DFT results

We ran r2SCAN+rVV10 on the (11-20) Al₂In₃As₅ surface in R3m (film 4.2 angstroms in thickness) and found that its ionization energy is 5.58 eV. When the (010) GaInAs₂ surface in Cm (film 6.2 angstroms in thickness) is calculated with r2SCAN+D3(BJ), the ionization energy is 5.15 eV. When the (010) LiNa₅C₆ surface in Imm2 (film 18.2 angstroms in thickness) is calculated with WC, the ionization energy is 4.49 eV. We ran DFT-PBE on the (010) Si₂GeN₄ surface in P2₁/m (film 4.5 angstroms in thickness) and found that its ionization energy is 5.92 eV. We ran DFT-HSE06 on the (11-20) surface of Li2ClI in R-3m (4.0 Å film) and found that its ionization energy is 7.21 eV. When a nanosheet of Tl₂HF is calculated with DFT-PBE (remark: doubtful), the ionization energy is 4.68 eV. We ran DFT (LDA) on a nanosheet of 2H-WS₂ (1-layer slab) and found that its ionization energy is 5.94 eV. Measurements on WS2 (R3m) find an ionisation energy of 5.74 eV (film, 1 layer). We ran MS2 on a sheet of Sn2GeSe6 in R-3 (2 layers) and found that its ionization energy is 6.00 eV. We ran DFT-PBE on the (11-20) InYP₂ surface in R-3m (film 4.0 angstroms in thickness) and found that its ionization energy is 4.79 eV. When the (001) surface of rock-salt SrS in Fm-3m (9.0 Å film) is calculated with PBE+D3(BJ), the ionization energy is 4.51 eV. When a nanosheet of WSe₂ is calculated with DFT-PBEsol, the ionization energy is 5.14 eV. When a nanosheet of MoSeTe in P6₃mc (1-layer slab) is calculated with DFT-r2SCAN (remark: doubtful), the ionization energy is 4.87 eV. When the (100) SiGe surface in Pmma (4.0-Å-thick slab passivated with hydrogen) is calculated with vdW-DF-cx, the ionization energy is 5.08 eV. When the (0001) β-Si₃N₄ surface in P6₃/m (film 7.3 angstroms in thickness) is calculated with PBE0@PBE, the ionization energy is 7.06 eV. We ran rev-vdW-DF2 on the (11-20) HgCdS₂ surface in P3m1 (film 6.2 angstroms in thickness) and found that its ionization energy is 6.11 eV. We ran DFT-PBE on the (11-20) Zn₂CdMgS₄ surface in P3m1 (film 3.9 angstroms in thickness) and found that its ionization energy is 6.41 eV. When a sheet of 3R-MoSSe in R3m (2 layers) is calculated with SCAN (remark: doubtful), the ionization energy is 6.00 eV. We ran DFT-PBE on a nanosheet of Mo₂Se₃Te (remark: doubtful) and found that its ionization energy is 4.96 eV. We ran DFT-r2SCAN on the (11-20) Mg₂PCl surface in P-6m2 (film 9.0 angstroms in thickness) and found that its ionization energy is 5.19 eV. We ran DFT-PBE on the (11-20) CuPt-type GaInP₂ surface (film 8.1 angstroms in thickness) and found that its ionization energy is 5.31 eV. When the (11-20) alpha-GeTe surface (film 10.4 angstroms in thickness) is calculated with DFT-PBE, the ionization energy is 4.67 eV. We ran optB88-vdW on the (010) surface of AlBN2 in Cm (8.2 Å film) and found that its ionization energy is 5.04 eV. We ran DFT-PBEsol on the (11-20) surface of BaSrF4 in R-3m (4.3 Å film) and found that its ionization energy is 6.92 eV. We ran DFT (LDA) on a sheet of BiTeCl in P63mc (1 layer) (remark: doubtful) and found that its ionization energy is 7.06 eV. We ran DFT-r2SCAN on the (0001) surface of corundum (Al₂O₃) (film 4.3 angstroms in thickness) and found that its ionization energy is 5.83 eV. When a thin (100)-oriented layer of CsCNS (thickness ≈ 8 Å, O substituted for the outermost S) is calculated with DFT-PBE, the ionization energy is 5.27 eV. We ran DFT-PBE on a nanosheet of Ge₄TeSe₃ and found that its ionization energy is 4.39 eV. We ran HSE06@PBE on a nanosheet of Si₃H (bromine replacing the outermost hydrogen) and found that its ionization energy is 5.47 eV. When a nanosheet of GaInSSe in R3m (number of layers: 4) is calculated with PBE0@PBE (remark: doubtful), the ionization energy is 5.28 eV. We ran DFT (LDA) on the (001) HfOS surface in P2₁3 (film 8.4 angstroms in thickness) and found that its ionization energy is 5.17 eV. When the (11-20) NaHFCl surface in R3m (film 4.1 angstroms in thickness) is calculated with PBE0@PBE, the ionization energy is 8.95 eV. We ran BLYP on the (10-10) wurtzite AlP surface (film 16.7 angstroms in thickness) and found that its ionization energy is 5.46 eV.